Computed values

GGA-PBE run on LaRu3Si2 in P6/mmm, #191, +1.5% uniaxial strain along [0001] finished: density of states within about 0.2 eV of the Fermi level = 0.917 states/eV per atom, energy relative to the unstrained cell = 1.620 meV/atom, uniaxial stress, positive in tension = 2.242 GPa
GGA-PBEsol run on Sn5C4Ge in R3m, #160, at 20 GPa finished: density of states within about 0.2 eV of the Fermi level = 0.176 states/eV per atom
PBE+D4 run on In3Ga2AsSb4 in R3m (remark: doubtful: it includes the strain energy of another functional's geometry) finished: energy of formation = -0.07 eV/atom
LDA run on Ge5Sn in I-4m2, #119, -0.75% uniaxial strain along [001] finished: volume = 24.4 Å³/atom
GGA-PBEsol run on PbSnSe2 in R-3m finished: shear modulus (Hill average) = 31.58 GPa, Young's modulus (Hill average) = 79.45 GPa, elastic constant C11 = 94.74 GPa, elastic constant C12 = 26.45 GPa, elastic constant C13 = 42.59 GPa, elastic constant C33 = 79.71 GPa
LAK run on Co2AlNi in P-6m2, #187 finished: density of states within about 0.2 eV of the Fermi level = 0.769 states/eV per atom, mean Fermi velocity = 2.905 10⁵ m/s, spin polarisation near the Fermi level = -53.34 %, largest spin moment on one atom = 1.821 μB
PET-MAD-S 1.6 (machine-learned potential) run on Cr2In in I4/mmm finished: volume = 14.6 Å³/atom
GGA-PBEsol run on TiCo2Al in P4/mmm, #123 finished: energy of formation = -0.57 eV/atom; vs experiment: TiCo2Al (Fm-3m): formation enthalpy -220 kJ/mol (powder, 298 K, high-temperature direct synthesis calorimetry)
GGA-PBEsol run on ScTaO4 (scandium orthotantalate) in Cmmm, #65, -3% biaxial strain in the (100) plane finished: lattice constant a = 6.734 Å, lattice constant b = 6.646 Å, lattice constant c = 3.019 Å, density = 7.126 g/cm³, mean distance to the nearest neighbour = 1.980 Å, shortest distance from Ta to its first shell of neighbours = 1.959 Å
GGA-PBEsol run on Ca2CdNiO6 in P4/mmm, #123, on the lattice of Ca2CuNiO6 (remark: doubtful) finished: largest spin moment on one atom = 0.222 μB
LDA run on VReS4 in P-6m2, at 2 GPa finished: density of states within about 0.2 eV of the Fermi level = 0.836 states/eV per atom
r²SCAN run on Sr3Sb4 in Fdd2, #43 finished: mean electron mass = 0.25 m_e